DFT results

Q: What does r²SCAN0 give for tetragonal Fe₂Ge₃ [P4̄c2, no. 116]?
A: The volume per atom is 15 A^3/atom.

Q: What does vdW-DF3-opt2 give for α-ThC₂?
A: The volume per atom is 15 A^3/atom.
Measurements on ThC2 (C2/c) find a volume of 14.69 Å³/atom (diffraction).

Task: estimate the r²SCAN0 result for Y-123 (Ba₂YCu₃O₇).
Answer: ΔEf -2.1 eV atom⁻¹
As measured, it has a formation enthalpy of -2660 kJ/mol (solution calorimetry).

Task: estimate the AM05 result for karrooite (MgTi₂O₅).
Answer: elastic stiffness constant C33 252 GPa, elastic stiffness constant C44 77.2 GPa and elastic stiffness constant C66 51.6 GPa

Task: estimate the DFT (r2SCAN) result for anti-NiAs-type CrH.
Answer: volume per atom 8 A^3/atom

Q: What does AM05 give for carlinite (Tl₂S)?
A: The unit-cell parameter a is 12.285 angstrom and the c-axis length is 18.589 angstrom.
Experimentally, Tl2S (R3) has a = 12.12, c = 18.175 Å (carlinite).

Task: estimate the optB86b-vdW, Reuss's bound, as under hydrostatic pressure result for hcp Cd.
Answer: K0 46 GPa
Measurements on it find a bulk modulus of 46.74 GPa (hexagonal close-packed).

Task: estimate the HSE06 with spin-orbit coupling result for cubic Tl₃TaS₄ [I4̄3m, no. 217] (geometry: r2SCAN-rVV10).
Answer: calculated smallest direct gap 2.93 eV
In experiments on it, the band gap is 2.6 eV.

Q: What does hybrid DFT (HSE06) give for zircon GdVO₄ (remark: in its own antiferromagnetic order)?
A: The magnetic moment is 0.0 μ_B/atom.

Task: estimate the DD-RSH-CAM with spin-orbit coupling result for chalcopyrite AgGaS2 [I-42d] (on the r2SCAN structure).
Answer: calculated smallest direct gap 2.79 eV
In experiments on it, the band gap is 2.73 eV.

Q: What does hybrid DFT (HSE06) give for D03 Fe₃Ga?
A: The magnetic moment is 2.2 μ_B/atom.

Task: estimate the r²SCAN0 result for honeycomb Na₂IrO₃.
Answer: calculated smallest direct gap 2.11 eV
Experimentally, it has an optical gap of 0.34 eV (onset of Mott gap, approximate).